Compound, Symmetry, System, measured, Functional, Result
NiCuAl₂, P4/mmm, with the lattice vectors of PtCuAl₂, -, DFT (PBEsol), softest optical mode frequency at q = 0 (negative if unstable) 107.1 cm⁻¹
beta-mercuric sulfide, -, under an applied pressure of 3 GPa, "HgS (F-43m): optical gap = 0.54 eV (film, absorption edge from transmission and reflection)", DFT (PBEsol), theoretical VBM–CBM gap 0.00 eV